Computed values

orthorhombic Ir₂NbO₈V [Immm] was studied in LDA, where its net magnetic moment equals 0.00 μB/atom.
Within r2SCAN+SOC, tetragonal Fe₃GeZr₈ [P422] is found to have a net magnetic moment of 0.28 μB/atom.
cubic CoNi [Pm3̄m] was studied in mBEEF, where its net magnetic moment equals 1.32 μB/atom. When CoNi (alloy, Fm-3m) is measured, the saturation moment per atom is 1.235 μB (magnetic induction).
cubic IrMn₃ [Pm3̄n] was studied in r2SCAN (remark: not the ground state), where its net magnetic moment equals 3.02 μB/atom.
Within WC, cubic CrRu₄Ta₃ [Im3̄m] (at the lattice parameters of V₃CrRu₄) is found to have a net magnetic moment of 0.44 μB/atom.
stannite Ag₂CoS₄Sn was studied in r2SCAN, where its net magnetic moment equals 0.00 μB/atom.
rhombohedral Ag₃Ni₂ [R3̄m] was studied in PBEsol (remark: doubtful), where its net magnetic moment equals 0.09 μB/atom.
Within PBEsol+SOC, tetragonal CdMnP [P4/nmm] is found to have a net magnetic moment of 1.07 μB/atom.